Calculated properties

According to G₀W₀@HSE06 with spin-orbit coupling, orthorhombic SrNb2O4 (Pbcm) (start: HSE06) has a calculated bandgap of 2.1 eV.
According to an optimally tuned hybrid with spin-orbit coupling, monoclinic PbW2O8 (P2/c) has a calculated bandgap of 3.4 eV.
At the HSE06 hybrid DFT level, triclinic Sc15RuW16N48 (P1) shows a calculated bandgap of 1.6 eV.
According to HSE06 hybrid DFT, weberite-type Y3TaO7 (C2221) has a calculated bandgap of 5.2 eV.
At the DD-r²SCANH with spin-orbit coupling level, SrZnO2 (Pnma) shows a calculated bandgap of 5.0 eV. Experimentally, SrZnO2 (Pnma) has a band gap of 3.95 eV (nanostructure, optical absorption edge).
According to evGW0, triclinic K2(NO2)(NO3) (P1) has a calculated bandgap of 7.7 eV.
According to rev-vdW-DF2, hexagonal LaHBr2 (P63/mmc) has a calculated bandgap of 3.6 eV.
According to HSE06 hybrid DFT, rhombohedral ordered In0.2Ga0.8Sb (R3m) has a calculated bandgap of 0.5 eV.
At the HSE06 hybrid DFT level, monoclinic Zn2P2Se6 (C2/m) shows a calculated bandgap of 2.2 eV.
According to r²SCAN+rVV10, orthorhombic Ba3VAs3O (Pnma) has a calculated bandgap of 0.9 eV.
According to HSE06 hybrid DFT, tetragonal In2SiTe (I-42d) has a calculated bandgap of 1.1 eV.
At the r2SCAN meta-GGA level, rhombohedral Ba8SrAg6 (R-3) shows a calculated bandgap of 0.0 eV.
At the r2SCAN meta-GGA level, rhombohedral Ba2MnTiO6 (R-3m) shows a calculated bandgap of 2.1 eV.
At the HSE06 hybrid DFT level, rhombohedral Dy4Ti3SnO14 (R-3m) (remark: 4f levels left out) shows a calculated bandgap of 4.7 eV.
According to HSE06 hybrid DFT, BaSiP2 (I-42d) has a calculated bandgap of 1.4 eV.
According to HSE06 hybrid DFT, cubic Na2S has a calculated bandgap of 3.6 eV.
At the HSE06 hybrid DFT level, orthorhombic BaZn2O3 (Cmc21) shows a calculated bandgap of 3.5 eV.
According to r²SCAN+U, Mn15GeO4F24 (Cm) has a calculated bandgap of 3.2 eV.
At the an optimally tuned hybrid with spin-orbit coupling level, Bi2MoO6 (Aea2) shows a calculated bandgap of 3.7 eV. Experimentally, Bi2MoO6 (Pca21) has a band gap of 2.8 eV.
At the an optimally tuned hybrid with spin-orbit coupling level, wolframite-type ScTaO4 (P2/c) shows a calculated bandgap of 6.4 eV.
According to HSE06 hybrid DFT, monoclinic MgBe2Te3 (Cc) has a calculated bandgap of 2.8 eV.
According to HSE06 hybrid DFT, MgBe2Se3 (Cmc21) has a calculated bandgap of 4.4 eV.
According to r2SCAN meta-GGA, orthorhombic Mg2CuAl (Cmcm) has a calculated bandgap of 0.0 eV.
At the r²SCAN+rVV10 level, Li2B2Se5 (Cmcm) shows a calculated bandgap of 2.1 eV.